DFT results

Formula  Space group  System  Theory  Result  measured
scheelite-type barium molybdate  -  -  HSE  calculated band gap 5.6 eV  band gap = 4.43 eV (Urbach fit of absorption edge)
trigonal In2Ga2PAs3  P3m1  uniaxial [0001] strain of +3.6%  DFT-LDA  energy relative to the unstrained cell 11.86 meV/atom; uniaxial stress, positive in tension 4.462 GPa  -
rhombohedral BaZn3Si  R3m  -  HSE  density of states within about 0.2 eV of the Fermi level 0.467 states/eV per atom  -
hexagonal Y3CuAl5  P-62m  -  DFT-LDA  density of states within about 0.2 eV of the Fermi level 0.413 states/eV per atom  -
tetragonal CoRh2Pt  I-4m2  in the unit cell of RuRh2Pt  DFT-LDA  density of states within about 0.2 eV of the Fermi level 1.510 states/eV per atom; mean Fermi velocity 3.020 10⁵ m/s; spin polarisation near the Fermi level -9.14 %; largest spin moment on one atom 1.671 μB  -
InSnS3  P-31m  -  GW (G0W0@HSE06)  calculated band gap 1.4 eV  -
NiAs-type PtSn  P63/mmc  -  HSE  density of states within about 0.2 eV of the Fermi level 0.306 states/eV per atom; mean Fermi velocity 11.65 10⁵ m/s  -
tetragonal LaSc2Zn  P4mm  -  r²SCAN  resistivity times mean free path, ρλ (in the basal plane) 15.41 10⁻¹⁶ Ω m²; resistivity times mean free path, ρλ (along c) 23.41 10⁻¹⁶ Ω m²  -
tetragonal Sr2Ir2AlSi  P4mm  under biaxial strain of -1.5% in the (001) plane  HSE  calculated band gap 0.0 eV  -
trigonal NaSrInF6  P312  -  r²SCAN  volume 16 Å³ per atom  -
BiAsO4  Pbcn  -  GGA-PBEsol  volume 13 Å³ per atom  BiAsO4 (P21/c): volume = 13.35 Å³/atom (diffraction)
monoclinic ZnCdHg3STe4  Cm  -  SG4  formation energy -0.2 eV per atom  -
rhombohedral H6O2ICl  R3m  -  r2SCAN+D3(BJ)  formation energy -0.9 eV per atom  -
AuAg2In  I-4m2  -  r²SCAN  density of states within about 0.2 eV of the Fermi level 0.273 states/eV per atom; mean Fermi velocity 13.57 10⁵ m/s; Drude plasma energy (mean over directions) 8.559 eV; Drude plasma energy (in the basal plane) 8.326 eV; Drude plasma energy (along c) 9.007 eV; resistivity times mean free path, ρλ (mean over directions) 9.302 10⁻¹⁶ Ω m²  -
orthorhombic Hf2CrN3  Immm  under biaxial strain of -1.5% in the (001) plane  r²SCAN  longest distance from Cr to its first shell of neighbours 2.206 Å; strain normal to the (001) plane 1.139 %  -
cubic gallium antimonate (GaSbO4)  F-43m  -  TM  electron effective mass 0.30 electron masses  -
thortveitite-type scandium disilicate  -  -  HSE06+BSE  binding energy of the lowest direct exciton 1.139 eV; energy of the lowest bright exciton 5.841 eV; refractive index at 589 nm with excitons 1.870  refractive index = 1.809 (thortveitite, single crystal, at 589 nm, greatest principal value)
tetragonal KNa2VO4  I-42m  pressure: 7.5 GPa  GGA-PBEsol  volume 13 Å³ per atom  -
tetragonal AuBS2  I-42d  -  r²SCAN  electron effective mass 0.23 electron masses  -
tetragonal WRuAl2  I4/mmm  -  HSE  density of states within about 0.2 eV of the Fermi level 0.502 states/eV per atom; mean Fermi velocity 7.160 10⁵ m/s  -
rhombohedral ordered Sn0.6Ge0.1Si0.3  R3m  -  PET-OMAD-S (machine-learned potential)  elastic constant C44 13.91 GPa; Poisson's ratio (Hill average) 0.333; Vickers hardness (empirical estimate) 2.862 GPa; longitudinal speed of sound in a polycrystal 3.878 km/s; transverse speed of sound in a polycrystal 1.939 km/s; elastic Debye temperature 211.7 K  -
ZnGaSnSb3  Imm2  -  r2SCAN+SOC  volume 31 Å³ per atom  -
trigonal Ti3VC2P2  P3m1  -  PET-OMAD-S (machine-learned potential)  elastic constant C44 198.2 GPa; Poisson's ratio (Hill average) 0.221; longitudinal speed of sound in a polycrystal 8.757 km/s; transverse speed of sound in a polycrystal 5.241 km/s; elastic Debye temperature 758.3 K  -
trigonal LiAgCu  P3m1  in the unit cell of PdAgCu  HSEsol+SOC  density of states within about 0.2 eV of the Fermi level 0.234 states/eV per atom; mean Fermi velocity 12.26 10⁵ m/s  -